First-principles data

When A15 Cr3Rh (space group Pm-3n) (-1% biaxial strain in the (001) plane) is calculated with DFT (r2SCAN), the mean atomic volume is 12.0 Å³/atom. When B4P3Bi (space group I-42m) is calculated with DFT (r2SCAN), the mean atomic volume is 13.4 Å³/atom. When ordered Cd0.25Hg0.75Te (space group Pmn2_1, #31) (under biaxial strain of -2.25% in the (001) plane) is calculated with PET-OMAD-S (machine-learned potential), the mean atomic volume is 33.6 Å³/atom. When VRb2Br5 (space group I4mm, #107) (under uniaxial strain of -2.4% in the [001] direction) is calculated with SevenNet-l3i5 (machine-learned potential), the mean atomic volume is 38.0 Å³/atom. When RbIBr2 (space group R-3m, #166) (under uniaxial strain of +1.2% in the [0001] direction) is calculated with MS1, the mean atomic volume is 56.4 Å³/atom. We ran DFT (PBEsol) on Bi2K2RbCs3 (space group P3m1, #156) and found that its mean atomic volume is 50.4 Å³/atom. We ran DFT (r2SCAN) on VGe2 (space group I4/mmm) and found that its mean atomic volume is 14.5 Å³/atom. When AsTe2 (space group R-3m, #166) is calculated with r2SCAN+D3(BJ), the mean atomic volume is 27.5 Å³/atom. In the lab, SnNiCu2 (Fm-3m) shows a volume of 13.26 Å³/atom (diffraction). When SnNiCu2 (space group P4/mmm, #123) is calculated with optB88-vdW, the mean atomic volume is 14.1 Å³/atom. We ran DFT (PBEsol) on LuY4Sb5 (space group I4/m, #87) and found that its mean atomic volume is 28.3 Å³/atom. We ran SevenNet-l3i5 (machine-learned potential) on GaInPd4Nb2 (space group Pmmm, #47) and found that its mean atomic volume is 16.7 Å³/atom. We ran N12 on La2CaSiO6 (space group R-3, #148) and found that its mean atomic volume is 12.1 Å³/atom. Experiment gives unstrained CrSi2 (P6422) a volume of 12.02 Å³/atom (diffraction). When hexagonal CrSi2 (under uniaxial strain of +1% in the [0001] direction) is calculated with DFT (PBEsol), the mean atomic volume is 11.7 Å³/atom. When ZnCdMg2S4 (space group Cm, #8) is calculated with DFT (PBEsol), the mean atomic volume is 22.1 Å³/atom. When Ni3CoGeSi3 (space group R3, #146) is calculated with DFT (r2SCAN), the mean atomic volume is 11.3 Å³/atom. When ZnIr3V2 (space group P4/mmm, #123) (at 4.5 GPa) is calculated with DFT (PBEsol), the mean atomic volume is 13.3 Å³/atom. We ran DFT (PBEsol) on CuAg2SiTe4 (space group I-42m, #121) and found that its mean atomic volume is 27.8 Å³/atom. We ran DFT (PBEsol) on NiLaCd2 (space group Cmcm, #63) (under uniaxial strain of -0.75% in the [010] direction) and found that its mean atomic volume is 20.8 Å³/atom. Experimentally, unstrained PtSe2 (P-3m1) has a volume of 20.18 Å³/atom (diffraction). When sudovikovite (PtSe2) (under biaxial strain of +1.5% in the (0001) plane) is calculated with DFT (LDA) (remark: doubtful: it relaxed to a cell whose proportions differ from the given one's by over 8%), the mean atomic volume is 19.4 Å³/atom. When C3H12GaN (R3m) is measured, the volume is 9.78 Å³/atom (150 K, diffraction). When C3H12GaN (space group R3m, #160) is calculated with rev-vdW-DF2, the mean atomic volume is 9.3 Å³/atom. We ran hybrid DFT (HSE06) on anti-Ruddlesden–Popper Bi2Ca4O (under biaxial strain of +1.5% in the (100) plane) and found that its mean atomic volume is 27.2 Å³/atom. When Fe15Pt (space group Pm-3m, #221) is calculated with DFT (PBEsol), the mean atomic volume is 11.3 Å³/atom. Experiment gives unstrained BaSi2 (P-3m1) a volume of 25.20 Å³/atom (diffraction). We ran DFT (r2SCAN) on cubic BaSi2 (under biaxial strain of +0.75% in the (001) plane) and found that its mean atomic volume is 25.7 Å³/atom. We ran rev-vdW-DF2 on OsKOCl4 (space group C2/m, #12) (under uniaxial strain of +0.8% in the [010] direction) and found that its mean atomic volume is 22.1 Å³/atom.